DFT results

BaSrBi (space group Imm2)
functional: DFT (PBE)
a-axis lattice constant: 5.257 Å
lattice parameter b: 5.291 Å
unit-cell edge length c: 18.69 Å
crystallographic density Dx: 5.544 g cm⁻³
average nearest-neighbor distance: 3.537 Å
minimum nearest-neighbour distance: 3.493 Å

Sc2Ge2Te5 (space group P-3m1), Sc-site Ca, 1 of 8 replaced
functional: rev-vdW-DF2
a-axis lattice constant: 4.181 Å
unit-cell edge length c: 17.11 Å
mean dopant–neighbour distance over the 6 closest atoms: 3.092 Å
relative change in volume per atom: 0.853 %

ordered SrZr0.5Ti0.5O3 (space group I4/m), Zr-site Nb, 1 of 4 replaced
functional: DFT (PBEsol)
a-axis lattice constant: 5.607 Å
unit-cell edge length c: 8.058 Å
mean dopant–neighbour distance over the 6 closest atoms: 1.999 Å
relative change in volume per atom: -0.721 %

Cd2SSe (space group P3m1), I substituting for Se (site 2 of 3), 11.1% I
functional: r2SCAN meta-GGA
a-axis lattice constant: 4.280 Å
unit-cell edge length c: 21.05 Å
mean dopant–neighbour distance over the 4 closest atoms: 3.024 Å
relative change in volume per atom: 2.574 %

ordered Si0.5Ge0.5O2 (space group Cmmm)
functional: DFT (PBE)
a-axis lattice constant: 6.126 Å
lattice parameter b: 6.202 Å
unit-cell edge length c: 2.801 Å
crystallographic density Dx: 5.141 g cm⁻³
average nearest-neighbor distance: 1.823 Å
minimum nearest-neighbour distance: 1.809 Å

YAl4N5 (space group C2/m)
functional: r2SCAN meta-GGA
a-axis lattice constant: 9.789 Å
lattice parameter b: 2.961 Å
unit-cell edge length c: 7.604 Å

Co2ZrSi2 (space group I4/mmm), Co-site Ru, 1 of 10 replaced
functional: DFT (PBEsol)
a-axis lattice constant: 3.737 Å
unit-cell edge length c: 9.581 Å
mean dopant–neighbour distance over the 4 closest atoms: 2.292 Å
relative change in volume per atom: 1.723 %

Zn3GeO4 (space group R3m)
functional: rev-vdW-DF2
a-axis lattice constant: 3.369 Å
unit-cell edge length c: 30.69 Å

cubic SrTiO3 (space group Pm-3m)
functional: DFT (PBEsol)
a-axis lattice constant: 3.891 Å
crystallographic density Dx: 5.172 g cm⁻³
average nearest-neighbor distance: 2.107 Å
average distance between Sr and its 12 nearest neighbours: 2.751 Å
measured: a = 3.91 Å (single crystal, 298 K, (110)-oriented substrate, X-ray diffraction), density 5.13 g/cm³ (specific gravity)

Pt3Pd2 (space group C2/m)
functional: DFT (PBEsol)
a-axis lattice constant: 4.755 Å
lattice parameter b: 2.757 Å
unit-cell edge length c: 11.38 Å
crystallographic density Dx: 17.94 g cm⁻³
average nearest-neighbor distance: 2.747 Å
average distance between Pd and its 12 nearest neighbours: 2.751 Å

YSc2N3 (space group C2/m), N-site O (site 1 of 2), 1 of 15 replaced
functional: DFT (PBE)
a-axis lattice constant: 5.709 Å
lattice parameter b: 9.839 Å
unit-cell edge length c: 3.272 Å
mean dopant–neighbour distance over the 6 closest atoms: 2.366 Å
relative change in volume per atom: -0.410 %

TiPtSe2Te2 (space group P-3m1)
functional: r2SCAN+D3(BJ)
a-axis lattice constant: 3.811 Å
unit-cell edge length c: 11.52 Å

ordered W0.25Mo0.75Se1.75Te0.25 (space group P1), Se-site As (site 1 of 7), 1 of 14 replaced
functional: PBE+D3(BJ)
a-axis lattice constant: 3.315 Å
lattice parameter b: 5.738 Å
unit-cell edge length c: 13.12 Å
mean dopant–neighbour distance over the 3 closest atoms: 2.531 Å
relative change in volume per atom: -1.093 %

ordered MoS0.5Se1.5 (space group P3m1), Mo-site Bi (next to 6 Se), 1 of 8 replaced
functional: PBE+D3(BJ)
a-axis lattice constant: 3.299 Å
unit-cell edge length c: 12.65 Å
mean dopant–neighbour distance over the 6 closest atoms: 2.796 Å
relative change in volume per atom: 4.431 %

RhCo2Ni (space group Pmm2)
functional: DFT (PBE)
a-axis lattice constant: 2.597 Å
lattice parameter b: 4.122 Å
unit-cell edge length c: 4.447 Å
crystallographic density Dx: 9.747 g cm⁻³
average nearest-neighbor distance: 2.530 Å
average distance between Co and its 12 nearest neighbours: 2.561 Å

MnP (space group Pnma)
functional: DFT (PBEsol)
a-axis lattice constant: 5.156 Å
lattice parameter b: 3.090 Å
unit-cell edge length c: 5.809 Å
crystallographic density Dx: 6.166 g cm⁻³
average nearest-neighbor distance: 2.247 Å
minimum nearest-neighbour distance: 2.247 Å
measured: a = 5.916 Å (orthorhombic, distorted NiAs type (Pbnm setting), single crystal, Pbnm setting, on the paper's own axes), density 5.71 g/cm³

ordered Hf0.5Zr0.5CuSi2 (space group P4mm)
functional: DFT (PBE)
a-axis lattice constant: 3.696 Å
unit-cell edge length c: 9.025 Å
crystallographic density Dx: 6.857 g cm⁻³
average nearest-neighbor distance: 2.550 Å
average distance between Zr and its 12 nearest neighbours: 2.869 Å

cubic diamond (C), substitutional B, 1 of 54 replaced
functional: DFT (PBE)
a-axis lattice constant: 3.575 Å
mean dopant–neighbour distance over the 4 closest atoms: 1.587 Å
relative change in volume per atom: 0.589 %

KAlF4 (space group I-4m2)
functional: DFT (PBE)
a-axis lattice constant: 7.315 Å
unit-cell edge length c: 3.764 Å

β-NbNO, O-site F, 1 of 8 replaced
functional: DFT (PBEsol)
a-axis lattice constant: 4.955 Å
lattice parameter b: 5.029 Å
unit-cell edge length c: 5.185 Å
mean dopant–neighbour distance over the 3 closest atoms: 2.173 Å
relative change in volume per atom: 0.525 %

Co2NiSi6 (space group P-3m1), Si-site In (next to 1 Co and 3 Ni), dopant: In, 16.7%
functional: DFT (PBE)
remark: doubtful
a-axis lattice constant: 3.811 Å
unit-cell edge length c: 10.23 Å
mean dopant–neighbour distance over the 4 closest atoms: 2.635 Å

AlVSe4 (space group I-4), under +1.2% of biaxial strain in the (001) plane
functional: DFT (PBEsol)
a-axis lattice constant: 5.519 Å
unit-cell edge length c: 10.05 Å

MgV2O6 (space group C2/m)
functional: DFT (PBEsol)
a-axis lattice constant: 9.873 Å
lattice parameter b: 3.458 Å
unit-cell edge length c: 7.015 Å
crystallographic density Dx: 3.110 g cm⁻³
average nearest-neighbor distance: 1.735 Å
β angle of the conventional unit cell: 97.87 deg
measured: a = 9.28, b = 3.501, c = 6.731 Å (powder, X-ray diffraction, on the paper's own axes)

MgCdZnO3 (space group P3m1), Zn-site Cu, 1 of 4 replaced
functional: DFT (PBE)
a-axis lattice constant: 3.130 Å
unit-cell edge length c: 7.805 Å
mean dopant–neighbour distance over the 6 closest atoms: 2.202 Å
relative change in volume per atom: 0.466 %